Simulation summary

formula & space group & case & method & result & expt. \\
\hline
Pd$_{2}$SrAs$_{2}$ & I4/mmm & (001)-plane biaxial strain: +2% & revTPSS & calculated VBM–CBM gap 0.00 eV & unstrained Pd2SrAs2 (I4/mmm): band gap 0 eV (a metal, no gap) \\
ordered Ga$_{0.75}$Al$_{0.25}$P$_{0.25}$As$_{0.75}$ & Amm2 & - & DFT-PBE & longest Al–neighbour distance in the first coordination sphere 2.458 Å & - \\
dolomite-type Mg$_{0.5}$Cd$_{0.5}$CO$_{3}$ & R$\bar{3}$ & - & WC & calculated VBM–CBM gap 3.73 eV & - \\
SiGe & C2/m & - & DFT-PBEsol & formation energy from the elements 0.02 eV/atom & - \\